Compound  Space group  lab value  Functional  Bulk modulus B [GPa]
ZrNb3Zn  P4mm  -  DFT (PBEsol)  149
CuBe4O5  P42/mmc  -  r²SCAN+U  213
MoF3  Pm-3m  -  r²SCAN+U  102
TlErSe2  R-3m  -  r²SCAN+rVV10  48
CdTeSe  P213  -  r2SCAN meta-GGA  49
NbMo2Ga  P42/mmc  -  r2SCAN meta-GGA  218
BeMoN2  P63mc  -  r²SCAN+rVV10  295
TiVC2  Pmmn  -  DFT (PBEsol)  298
Rh3IrO6  R3  -  r2SCAN meta-GGA  254
BaTeO3  R3c  -  r2SCAN meta-GGA  40
Ga2GeTe  I-42d  -  r2SCAN meta-GGA  54
TiFeIrGa  F-43m  -  r2SCAN meta-GGA  201
Sb2TeSe2  R-3m  -  r²SCAN+rVV10  34
alpha-GeTe  R3m  bulk modulus 36.7 GPa (resonant ultrasound spectroscopy at room temperature)  r2SCAN meta-GGA  32
Ta4ReRu  Cmmm  -  r2SCAN meta-GGA  260
TiTa2N3  P63/mmc  -  r2SCAN meta-GGA  329